Calculated properties

## KInBr2 [Pmmn, orthorhombic]
DFT-HSE06 results
computed smallest direct band-gap energy E_g,dir: 3.22 eV

## half-Heusler ZrIrSb
r2SCAN+rVV10 results
m_h* along the heaviest direction: 0.59 m0
splitting between the top two valence bands at the VBM: 0.00 eV
smallest vertical gap to the next band up among states near the conduction band edge: 0.11 eV
smallest energy separation to the next band among states near the valence band maximum: 0.00 eV
average effective mass of the heavier carrier: 0.59 m0

## AuICl2 [C222_1, orthorhombic]
rev-vdW-DF2 results
ΔE_f: -0.26 eV per atom

## Ga2(NH2)Cl4 [P1, triclinic]
DFT-HSE06 results
computed band gap: 4.84 eV

## RuRhSb2 [P2_1, monoclinic]
r2SCAN+rVV10 results
magnetic moment per atom: 0.00 Bohr magnetons per atom

## SrRh6As4 [P-6m2, hexagonal]
DFT-r2SCAN results
flat-surface solar absorptance: 47 %
−Re(ε)/Im(ε) at a wavelength of 633 nm: 0.00
reflectance (633 nm): 50 %
visible light transmittance of a film 10 nm thick: 20 %
difference in %R between polarizations (λ = 633 nm): 4 points
mean imaginary relative permittivity ε″ due to interband transitions in the 800–2500 nm range: 26.4

## SmCuGe [P63/mmc]
DFT-r2SCAN results
volume per atom: 20.1 Å3/atom

## WAlB MAB phase
DFT-r2SCAN results
R(58.4 nm) from TDDFT: 28.9 %
R(30.4 nm) from TDDFT: 0.14 %
absorption length at 58.4 nm (TDDFT): 10.2 nm
absorption length at 30.4 nm (TDDFT): 34.9 nm

## Cs2PdI6 [Fm-3m, cubic]
r2SCAN+rVV10 results
density ρ: 5.24 g/cm^3
energy above the lowest-energy combination of other phases: -29 meV per atom
cohesive energy (E_coh): 2.58 eV per atom

## LuBiTe [P4/nmm, tetragonal]
rev-vdW-DF2 results
density ρ: 9.90 g/cm^3
energy above the lowest-energy combination of other phases: 34 meV per atom
DOS(E_F): 0.20 per eV per atom

## NbSe2Br2 [C2/m, monoclinic]
r2SCAN+D4, averaged at 300 K results
⟨m_h*⟩: 2.16 m0

## YCI [C2/m]
r2SCAN+D4 results
ΔE_f: -1.06 eV per atom

## MgAgGe [P4/nmm, tetragonal]
DFT-r2SCAN results
ΔE_f: -0.08 eV per atom

## NaZn3ScS5 [P-3m1]
DFT-HSE06 results
computed smallest direct band-gap energy E_g,dir: 3.43 eV

## Ba2H3I [P-3m1]
r2SCAN+rVV10 results
magnetic moment per atom: 0.00 Bohr magnetons per atom

## ordered Cs2Te0.5S2.5 [Pmc2_1, orthorhombic]
r2SCAN+rVV10 results
magnetic moment per atom: 0.00 Bohr magnetons per atom

## YAgSn2 [P4/mmm, tetragonal]
DFT-r2SCAN results
volume per atom: 23.5 Å3/atom

## CsGa2F7 [P4/mmm, tetragonal]
DFT-r2SCAN results
electronic part of the relative permittivity (ε_el): 2.20
wavenumber of the lowest optical phonon at the Γ point: 64 cm⁻¹
frequency of the highest optical mode at the Γ point (LO–TO splitting included): 681 cm⁻¹

## rock-salt NaBr
DFT-r2SCAN results
computed smallest direct band-gap energy E_g,dir: 4.98 eV
experimental value: band gap 7.1 eV

## Mg3In5Al4C4 [P-3m1, trigonal]
r2SCAN+rVV10 results
density ρ: 5.06 g/cm^3
energy above the lowest-energy combination of other phases: 43 meV per atom
cohesive energy (E_coh): 4.14 eV per atom
DOS(E_F): 0.22 per eV per atom

## RaAgAu [Pmmm]
DFT-r2SCAN results
ΔE_f: -0.51 eV per atom

## CdAu2O4 [I41/a]
DFT-r2SCAN results
ΔE_f: -0.59 eV per atom

## HBO2 [P2_12_12_1, orthorhombic]
DFT-HSE06 results
computed band gap: 9.12 eV

## TiO(SO4) [P4/n, tetragonal]
r2SCAN+rVV10 results
volume per atom: 11.0 Å3/atom
experimental value: TiO(SO4) (Pnma): volume 12.95 Å³/atom (298 K, diffraction)